Formula  Symmetry  Case  experiment  Theory  Remark  Result
monoclinic CuGe₂As₃  Cc  -  -  HISS  doubtful  electron band mass 0.05 mₑ
tetragonal V₃Mo₅  P4/mmm  at p = 12 GPa  -  r²SCAN  -  a-axis lattice constant 3.037 Å; c lattice constant 12.14 Å; volumetric mass density 9.378 g/cm3; nearest-neighbor distance averaged over all atoms 2.623 Å; shortest Mo–neighbor distance in the first coordination shell 2.615 Å; distance from Mo to its farthest first-shell neighbor 2.649 Å
hexagonal Rb₂AgAuS₂  P-6m2  -  -  PET-MAD-S 1.6+D3(BJ) (machine-learned potential)  -  volume 26.2 Å^3/atom
monoclinic Ca₂AuGa₃  Cm  -  -  PBEsol  without LO-TO splitting  top zone-centre optical mode 213 cm⁻¹
monoclinic Rb₃BAs₂  C2/c  at p = 4.5 GPa  -  PBEsol0  -  calculated E_gap 2.99 eV
Au2AgCuIn2  P-4m2  -  -  r2SCAN-L  -  volume 21.5 Å^3/atom
geikielite (MgTiO3)  R-3  -  -  PBEsol+DMFT  -  long-time d-shell moment in the paramagnet (maximum over sites) 0.000 Bohr magnetons; maximum equal-time d-shell moment 1.169 Bohr magnetons
orthorhombic Ta₂PdSi₂  Immm  -  -  mBEEF  -  volume 14.7 Å^3/atom
Ta4Mo  R-3m  +2.25% uniaxial strain along [11-20], other dimensions held  -  HSE06  -  near-Fermi-level density of states (DOS, window half-width ≈ 0.2 eV) 0.862 states/eV per atom; energy difference ΔE with respect to the unstrained lattice 8.005 meV atom⁻¹; stress along the uniaxial loading direction (positive for tension) 6.566 GPa
rhombohedral BaLa₂Mn  R3m  -  -  PBEsol  without LO-TO splitting  top zone-centre optical mode 128 cm⁻¹
tetragonal GaAl₂N₃  I4/mmm  ε_biax = -1.6% in the (001) plane  -  PBEsol  -  softest optical mode frequency at q = 0 (negative if unstable) 207.2 cm⁻¹; κ_l,avg (300 K) 31.24 W/m·K; κ_ph(300 K) perpendicular to the c axis 35.94 W/m·K; average lattice thermal conductivity of the isotopically pure crystal at room temperature 31.53 W/m·K
monoclinic AlBN₂  Cm  (100) plane strained biaxially by +1%, remaining dimensions unchanged  -  LDA  -  energy difference ΔE with respect to the unstrained lattice 4.120 meV atom⁻¹; average in-plane normal stress (+ tensile, − compressive) 7.332 GPa
monoclinic Sc₃In₃Ga₂N₈  P2/m  -  -  rev-vdW-DF2  doubtful: it includes the strain energy of another functional's geometry  formation energy -0.71 eV atom⁻¹
Mg2AlSi  Amm2  -  -  PET-OMat-S (machine-learned potential)  -  B_0 54 GPa
tetragonal LiBaScSb₂  I-4m2  -  -  r²SCAN  -  formation energy -1.10 eV atom⁻¹
trigonal LiAuAt₂  P3m1  -  -  HISS+SOC  -  calculated E_gap 0.39 eV
rhombohedral NaSbTe₂  R-3m  -  NaSbTe2 (alloy, Fm-3m): band gap 0.47 eV  r²SCAN  -  calculated E_gap 0.97 eV
orthorhombic ordered Mg₀.₅Zn₀.₅Cu  Cmmm  cell parameters taken from MgPd₂Zn  -  TM  -  near-Fermi-level density of states (DOS, window half-width ≈ 0.2 eV) 0.299 states/eV per atom; average Fermi velocity 10.60 10⁵ m/s
MgPb4Te3SSe  Cm  -  -  TM  doubtful: it includes the strain energy of another functional's geometry  alloy formation enthalpy from the C2/m parent compounds MgPb₄S₄Se and MgPb₄Te₄Se 19.51 meV atom⁻¹
Cs2PbClI4Br  I4mm  -  -  HSE06  doubtful  calculated E_gap 0.45 eV
Hg3PbSe4  P-43m  -  -  r2SCAN+rVV10+SOC  -  formation energy -0.23 eV atom⁻¹
monoclinic Li₂HgSnSeTe₃  Cm  +2.4% [010] uniaxial strain, lateral dimensions fixed  -  LDA  -  energy difference ΔE with respect to the unstrained lattice 3.047 meV atom⁻¹; stress along the uniaxial loading direction (positive for tension) 1.396 GPa
trigonal TaNb₂VC₄  P3m1  -  -  r²SCAN  -  formation energy -0.26 eV atom⁻¹
Ca2Ta2O7  Fd-3m  at 5 GPa  -  r²SCAN  without LO-TO splitting  top zone-centre optical mode 938 cm⁻¹
rhombohedral CsYTl₂I₆  R3  -  -  PBEsol  -  formation energy -1.29 eV atom⁻¹
Sc2NiSb  Amm2  -  -  r2SCAN-L  -  formation energy -0.69 eV atom⁻¹
L12 Pt3Pb  Pm-3m  -  -  r²SCAN  -  near-Fermi-level density of states (DOS, window half-width ≈ 0.2 eV) 0.276 states/eV per atom; average Fermi velocity 3.064 10⁵ m/s
rhombohedral Y₂SnS  R-3m  -  -  HSEsol  -  calculated E_gap 0.00 eV
monoclinic Ga₃AlN₂Sb₂  Cm  -  -  LDA  doubtful  near-Fermi-level density of states (DOS, window half-width ≈ 0.2 eV) 0.175 states/eV per atom
rhombohedral Ag₃Al  R-3m  -  -  HSE06  doubtful  near-Fermi-level density of states (DOS, window half-width ≈ 0.2 eV) 0.251 states/eV per atom; average Fermi velocity 9.926 10⁵ m/s
monoclinic Na₂Pb₂S₃  C2/m  -  -  PBEsol  without LO-TO splitting  top zone-centre optical mode 251 cm⁻¹
Heusler FeCo₂Ge  -  +1.6% [111] uniaxial strain, lateral dimensions fixed  unstrained FeCo2Ge (Heusler, Fm-3m): saturation moment per atom 1.48 μB  AM05+SOC  -  total magnetic moment per atom 1.38 μ_B/atom